Simulation summary

When Li4Cr2Ti3O11 (C2/m, no. 12) is calculated with r2SCAN, the ρ is 3.85 g/cm^3, the ΔE vs. competing phases is 71 meV per atom and the cohesive energy E_c is 5.69 eV atom⁻¹.
Experiment gives Ba2YGaTe5 (Cmc21) a band gap of 1.08 eV (powder, diffuse reflectance). We ran HSE06 on Ba2YGaTe5 (Ima2, no. 46) and found that its calculated lowest direct bandgap is 1.94 eV.
We ran r2SCAN on Cs10Cu9Br6Cl14 (Cmm2, no. 35) and found that its largest atomic magnetic moment is 0.48 μB, its magnetisation μ_0M is 0.00 T and its energy of the lowest non-ferromagnetic order relative to the ferromagnetic state is -10 meV per magnetic atom.
When Pb2ZnF6 (I4/mmm, no. 139) is calculated with HSE06, the calculated lowest direct bandgap is 6.09 eV, the ρ is 7.76 g/cm^3 and the ΔE vs. competing phases is 37 meV per atom.
When LiAsTeSe (Cm) is calculated with HSE06, the calculated lowest direct bandgap is 0.50 eV.
When YZnSn2 (P4/nmm, no. 129) is calculated with r2SCAN, the G is 35 GPa and the Young modulus is 88 GPa.
As measured, Li2WO4 (C2/c) has a volume of 10.36 Å³/atom (diffraction). When Li2WO4 (Fddd, no. 70) is calculated with PBE, the volume per atom is 16.1 Å3/atom.
When ZnMnTc2O6 (R3, no. 146) is calculated with r2SCAN, the enthalpy of formation is -1.69 eV atom⁻¹.
When LiCrVO3 (Imm2) is calculated with r2SCAN, the volume per atom is 9.0 Å3/atom.
We ran r2SCAN+rVV10 on Ba2MnS3 (Pnma, no. 62) and found that its ρ is 4.39 g/cm^3, its ΔE vs. competing phases is -14 meV per atom and its cohesive energy E_c is 4.90 eV atom⁻¹.
When LiBa2ZrN3 (P4/nmm, no. 129) (no spin) is calculated with r2SCAN, the ρ is 5.51 g/cm^3 and the cohesive energy E_c is 4.68 eV atom⁻¹.
When BaIrSi (P4/nmm, no. 129) is calculated with PBE, the enthalpy of formation is -0.74 eV atom⁻¹.
We ran r2SCAN+U on Ca2VO4 (P42/ncm, no. 138) and found that its ρ is 3.83 g/cm^3 and its ΔE vs. competing phases is 9 meV per atom.
When LuTaO4 (P21) (compare: structure) is calculated with RPBE against the same structure, the ΔE (RPBE) relative to the lower-lying structure in the trial report is 96 meV per atom.
We ran r2SCAN+rVV10 on RbGeBr3 (R3m, no. 160) and found that its calculated lowest direct bandgap is 0.94 eV.
We ran HSE06 on PtIn6Ga2O8 (Fm-3m, no. 225) and found that its calculated bandgap is 1.62 eV.
We ran PBE on ScZrPt2 (Fm-3m, no. 225) and found that its ρ is 11.82 g/cm^3, its ΔE vs. competing phases is 91 meV per atom, its cohesive energy E_c is 6.42 eV atom⁻¹ and its total DOS at the Fermi energy is 0.92 per eV per atom.
We ran r2SCAN on CaCu3V4O12 (Im-3, no. 204) and found that its ρ is 5.43 g/cm^3, its cohesive energy E_c is 5.53 eV atom⁻¹ and its total DOS at the Fermi energy is 0.30 per eV per atom.
We ran r2SCAN+rVV10 on LiEu2GaSn2 (P3m1, no. 156) and found that its enthalpy of formation is -0.67 eV atom⁻¹.
When BaHgS2 (Pmc21, no. 26) is calculated with HSE06, the calculated lowest direct bandgap is 2.05 eV.
We ran r2SCAN+U on SrLaNiRuO6 (R3) and found that its calculated bandgap is 1.47 eV.
When KAl(SO4)2 (P-3, no. 147) is calculated with r2SCAN+rVV10, the magnetization M is 0.00 Bohr magnetons per atom.
Experiment gives CdSiAs2 (I-42d) a formation enthalpy of -74.5 kJ/mol. We ran PBE on chalcopyrite CdSiAs2 (I-42d, no. 122) and found that its enthalpy of formation is -0.13 eV atom⁻¹.
In the lab, MnFeAs (P4/nmm) shows a volume of 14.00 Å³/atom (diffraction). When MnFeAs (Pnma, no. 62) is calculated with r2SCAN, the volume per atom is 15.0 Å3/atom.
We ran HSE06 on CsLiAuSCl (Pnma) and found that its calculated bandgap is 3.39 eV.
When Y4Ag4O9 (R3m) is calculated with r2SCAN, the magnetization M is 0.00 Bohr magnetons per atom.
When Sr2CuFe2N3 (C2/c, no. 15) is calculated with PBE, the largest atomic magnetic moment is 1.90 μB, the magnetisation μ_0M is 0.00 T, the unsigned degree of spin polarisation at E_F is 0.0 % and the energy of the lowest non-ferromagnetic order relative to the ferromagnetic state is -147 meV per magnetic atom.
We ran HSE06, on r2SCAN+rVV10's cells on Y6NiI10 (P-1, no. 2) and found that its pressure derivative of the HSE06 energy gap is -107.0 meV per GPa and its V(dE_g/dV) from HSE06 is 2.33 eV.
When U4B15 (Amm2, no. 38) is calculated with PBE, the enthalpy of formation is -0.38 eV atom⁻¹.
We ran r2SCAN on TiFeAs (P-62m, no. 189) and found that its ρ is 7.11 g/cm^3, its ΔE vs. competing phases is 28 meV per atom, its cohesive energy E_c is 4.75 eV atom⁻¹ and its total DOS at the Fermi energy is 0.48 per eV per atom.
When Mn2O(SO4) (I41/amd, no. 141) is calculated with r2SCAN+U+rVV10, the largest altermagnetic band splitting is 0.30 eV, the average altermagnetic spin splitting is 0.060 eV and the stabilization energy of the best altermagnetic state over the best non-altermagnetic state is 0.1 meV per magnetic atom.
We ran mBJ on Cr2V3Se6 (R3, no. 146) and found that its band gap calculated with the modified Becke–Johnson potential is 0.69 eV.